First-principles data

When barium silicofluoride (No. 166) is calculated with PET-OMAD-S (machine-learned potential), the atomic volume is 13.0 Å³/atom. Experimentally, it has a volume of 13.08 Å³/atom (diffraction). When zinc blende boron monoarsenide (10 GPa) is calculated with DFT (PBEsol), the atomic volume is 12.8 Å³/atom. In the lab, BAs (F-43m) at ambient pressure shows a volume of 13.63 Å³/atom (diffraction). When AuCu I is calculated with PET-MAD-S 1.6 (machine-learned potential), the atomic volume is 14.6 Å³/atom. In the lab, AuCu (P4/mmm) shows a volume of 14.39 Å³/atom (diffraction). We ran DFT (PBEsol) on InAl2PAs2 (P3m1) and found that its atomic volume is 23.7 Å³/atom. We ran MS2 on MgO3Zn2 (No. 139) (uniaxial [001] strain of -2.25%) and found that its atomic volume is 9.5 Å³/atom. When half-Heusler AlLiSi is calculated with DFT-LDA, the atomic volume is 16.8 Å³/atom. When it is measured, the volume is 17.38 Å³/atom (diffraction). We ran DFT-LDA on Pb2ZnSTe2 (P-3m1) and found that its atomic volume is 26.1 Å³/atom. We ran WC on hexagonal diamond elemental silicon (No. 194) and found that its atomic volume is 20.4 Å³/atom. In the lab, Si (Fd-3m) shows a volume of 20.02 Å³/atom (298 K, diffraction). We ran PET-MAD-S 1.6 (machine-learned potential) on calcium dicarbide (No. 139) and found that its atomic volume is 16.2 Å³/atom. Experiment gives CaC2 (P-1) a volume of 16.32 Å³/atom (diffraction). When Rb (Im-3m) is calculated with r2SCAN meta-GGA, the atomic volume is 94.7 Å³/atom. Measurements on Rb (Im-3m) find a volume of 88.70 Å³/atom (90 K, diffraction). We ran PET-OMAD-S+D3(BJ) (machine-learned potential) on marcasite iron disulphide (uniaxial [001] strain of -1.5%) and found that its atomic volume is 12.6 Å³/atom. When unstrained FeS2 (Pnnm) is measured, the volume is 13.61 Å³/atom (diffraction). When sphalerite zinc telluride is calculated with PET-OMat-S (machine-learned potential), the atomic volume is 29.5 Å³/atom. When ZnTe (F-43m) is measured, the volume is 28.22 Å³/atom (diffraction). We ran DFT (PBE) on matlockite-type CaClF (4 GPa) and found that its atomic volume is 16.6 Å³/atom. When CaClF (P4/nmm) at ambient pressure is measured, the volume is 17.23 Å³/atom (diffraction). We ran WC on Si2GeSn (P-4m2) (+2% biaxial strain in the (001) plane) and found that its atomic volume is 25.1 Å³/atom. We ran DFT (PBEsol) on lanthanum oxide chloride (No. 129) (3 GPa) and found that its atomic volume is 18.2 Å³/atom. Experimentally, LaOCl (P4/nmm) at ambient pressure has a volume of 19.47 Å³/atom (293 K, diffraction). When BaZn (No. 221) is calculated with r2SCAN+SOC, the atomic volume is 33.9 Å³/atom. When rock salt rubidium hydride (No. 225) is calculated with MS2, the atomic volume is 27.1 Å³/atom. Experimentally, RbH (Fm-3m) has a volume of 27.35 Å³/atom (298 K, diffraction). We ran MACE-MPA-0 (machine-learned potential) on CMoTi (No. 160) and found that its atomic volume is 12.5 Å³/atom. When KAs4O6I (P6/mmm) is calculated with DFT-LDA, the atomic volume is 17.4 Å³/atom. In experiments on it, the volume is 18.45 Å³/atom (diffraction). We ran DFT (PBEsol) on AlAs2B (No. 115) (+2% equibiaxial strain in (001)) and found that its atomic volume is 18.4 Å³/atom. When Zn2STe (P-4m2) (+3% biaxial strain in the (001) plane) is calculated with DFT (PBEsol), the atomic volume is 23.8 Å³/atom. When B2 CdSc is calculated with RPBE, the atomic volume is 23.1 Å³/atom. When B1 cadmium(II) selenide is calculated with DFT (PBEsol), the atomic volume is 22.4 Å³/atom. As measured, CdSe (P63mc) has a volume of 28.05 Å³/atom (diffraction). We ran DFT (PBE) on Mg3O4Zn (No. 139) and found that its atomic volume is 9.7 Å³/atom.